DFT results

When Bi5Ru2O12 (C2/m) is calculated with r2SCAN with the gap of HSE06, with independent particles, the film's extinction coefficient k at 248 nm is 0.92 and the film's refractive index n at 248 nm is 2.78. We ran DFT-HSE06 on MgCr2Nb2S8 (Imm2) and found that its calculated band gap is 1.02 eV. We ran DFT-HSE06 on LaB3O6 (C2/c) and found that its calculated least direct gap is 7.34 eV, its calculated band gap with spin-orbit coupling is 7.34 eV, its density is 4.20 g/cm³ and its energy above competing phases is 8 meV/atom. Measurements on LaB3O6 (C2/c) find a density of 4.18 g/cm³ (monoclinic, single crystal). When Pr3SbTe2 (Immm) is calculated with DFT-PBEsol, the bulk modulus is 63 GPa. When SmInS3 (Pnma) is calculated with r2SCAN+rVV10 (remark: without LO-TO splitting), the highest zone-center phonon is 341 cm-1. We ran DFT-PBEsol on hexagonal tantalum diboride and found that its shear modulus is 215 GPa and its Young's modulus is 527 GPa. In the lab, it shows a shear modulus of 228 GPa (powder) and a Young's modulus of 551 GPa. We ran DFT-r2SCAN on Zr2Ge (I4/mcm) and found that its formation energy is -0.81 eV/atom. We ran DFT-r2SCAN on CsBaBi2 (C2/m) and found that its density is 6.06 g/cm³, its energy above competing phases is 80 meV/atom, its cohesive energy is 2.55 eV/atom and its states at Fermi level is 0.15 per eV per atom. We ran DFT-r2SCAN on a (100)-oriented surface of magnesium aluminium oxide spinel (alternate slab termination) (remark: may be polar) and found that its surface energy is 2.47 J/m2. In experiments on MgAl2O4 (spinel, Fd-3m), the mean surface energy is 1.8 J/m² (surface enthalpy, derived indirectly, oxide melt solution calorimetry). When HfPd5 (Cmmm) is calculated with DFT-r2SCAN, the volume is 15.6 Å³/atom. We ran DFT-r2SCAN on a (110)-oriented surface of Rb2Te2 (Pbam) and found that its surface energy is 0.22 J/m2. We ran HSE06+D3 on HfSeS (P21/m) and found that its formation energy is -1.65 eV/atom. We ran DFT-r2SCAN on Ta2Co3Si (P6_3/mmc) and found that its formation energy is -0.40 eV/atom. When InGaSe3 (P6_1) is calculated with DFT-r2SCAN, the lattice thermal conductivity along a at 300 K by the Boltzmann equation in r2SCAN is 1.73 W/(m K), the lattice thermal conductivity along b at 300 K by the Boltzmann equation in r2SCAN is 1.73 W/(m K), the lattice thermal conductivity along c at 300 K by the Boltzmann equation in r2SCAN is 2.12 W/(m K), the free path beyond which half of the heat is carried at 300 K by the Boltzmann equation in r2SCAN is 77.1 nm, the mean lattice thermal conductivity with one isotope of each element at 300 K by the Boltzmann equation in r2SCAN is 1.88 W/(m K) and the share of the heat-carrying phonons' scattering that is by four-phonon collisions at 300 K by the Boltzmann equation in r2SCAN is 7.0 %. When AlAsO3 (Pnma) is calculated with PBE0, the calculated least direct gap is 5.75 eV, the density is 5.08 g/cm³ and the energy above competing phases is 275 meV/atom. When Mg2ZrN2 (P-3m1) is calculated with r2SCAN+rVV10, the density is 4.10 g/cm³, the energy above competing phases is 97 meV/atom, the cohesive energy is 5.08 eV/atom and the states at Fermi level is 0.24 per eV per atom. When a (101)-oriented surface of ordered BeSn0.5Ge0.5P2 (I-4) is calculated with DFT-r2SCAN, the surface energy is 1.05 J/m2. When NiZnSb (F-43m) (gap: HSE06, wavelength: 248, period: 100, width: 30, height: 150) is calculated with PBEsol, with independent particles, the film's refractive index n at 248 nm is 1.88 and the film's extinction coefficient k at 248 nm is 2.54. When PaTaO5 (Pbcm) is calculated with an independent-particle absorption spectrum (r2SCAN, shifted to HSE06's gap), the calculated height of the onset of absorption above the band gap is 0.45 eV, the birefringence at 589 nm is 0.112 and the refractive index at 589 nm is 2.13. We ran derived from Berry phases for the Born charges (r2SCAN+U) on BiMnVO5 (P-1) and found that its largest principal Born charge of V is 4.47 e. When InGeTe3 (P-31m) is calculated with TASK, the calculated excess of the least direct gap over the band gap in TASK is 0.23 eV. When CdAl4As4S (R3m) is calculated with DFT-r2SCAN, the formation energy is -0.68 eV/atom. We ran r2SCAN+rVV10 on Ba6Bi3O2 (I4/mmm) and found that its shear modulus is 14 GPa and its Young's modulus is 37 GPa. We ran r2SCAN+rVV10 on Sc3HfO (P4/mmm) and found that its bulk modulus is 94 GPa.